| crystal | space group | case | theory | remark | result | measured |
|---|---|---|---|---|---|---|
| SnLaO | P4/nmm | - | r2SCAN | - | DOS within ~0.2 eV of E_F 0.227 states/eV per atom | - |
| Ni2PSb2Cl | P21 | - | PET-OMat-S (machine-learned potential) | - | lowest Γ-point phonon frequency excluding acoustic modes (imaginary reported as negative) 43.93 cm⁻¹ | - |
| Zr4Sr3BaO12 | P-42m | under biaxial strain of +0.5% in the (001) plane | PBEsol | doubtful | hole effective mass (harmonic mean over directions) 3.249 m0 | - |
| ordered Sn0.5Ge0.5O2 | I-4 | - | HSE06 | - | strong-absorption onset (α = 10 μm⁻¹) 5.230 eV; reflectance R at λ = 589 nm 4.854 %; index of refraction at 589 nm 1.565; imaginary part of the refractive index at 589 nm 0.000; index of refraction at 193 nm 1.832; imaginary part of the refractive index at 193 nm 0.490 | - |
| Hf2AlLiO6 | Pmm2 | lattice parameters set to LiAlTi2O6 values | PBEsol | - | theoretical smallest direct gap 3.014 eV | - |
| ε-SnAg3 | Pmmn | - | MACE-MPA-0 (machine-learned potential) | - | atomic volume 19.5 Å³/atom | volume = 18.49 Å³/atom (diffraction) |
| C4H16Cl6N2Pt | Immm | under 8 GPa pressure | HSE06+D3 | - | longest C–X distance (X = first-shell neighbor) 1.083 Å; dilatation ΔV/V -28.08 % | - |
| Ni6CoSb | P4/mmm | under biaxial strain of -0.5% in the (110) plane | GAM | - | net spin moment 0.56 μB per atom | - |
| Cd2Zn2Y2Mg | P-1 | - | PET-OMat-S (machine-learned potential) | - | atomic volume 22.5 Å³/atom | - |
| hexagonal NiCsF3 | - | non-spin-polarized | r2SCAN+rVV10 | - | ΔE relative to the ferromagnetic (FM) start 2135 meV per Ni atom | - |
| Sn3AsO4F3 | R3 | - | HSEsol | - | theoretical band-gap energy 4.21 eV | - |
| Ti2U | Fd-3m | - | r2SCAN | - | formation energy per atom 0.39 eV per atom | - |
| BiCo3O8 | R-3m | under 20 GPa pressure | PBEsol | - | DOS within ~0.4 eV of E_F 0.714 states/eV per atom; spin polarization near the Fermi level -61.74 %; largest on-site spin moment 0.510 μ_B | - |
| Ga2NiFe4 | R-3m | - | PBEsol | - | atomic volume 11.6 Å³/atom | - |
| SnZnNb4C2 | P-6m2 | - | r2SCAN | - | density ρ 7.922 g cm⁻³; mean NN distance 2.367 Å; lattice parameter along the a axis 3.193 Å; length of lattice vector c 13.76 Å; average distance from the Nb site to its 3 nearest neighbors 2.188 Å | - |
| Al3Fe2Ru | P4/mmm | - | SevenNet-l3i5 (machine-learned potential) | - | elastic stiffness c44 104.8 GPa; Poisson's ratio from the Hill-averaged bulk and shear moduli 0.286; longitudinal sound speed in the polycrystalline material 6.832 km s⁻¹; transverse sound velocity v_t of the polycrystalline aggregate 3.739 km s⁻¹; Debye temperature from elastic constants 538.3 K | - |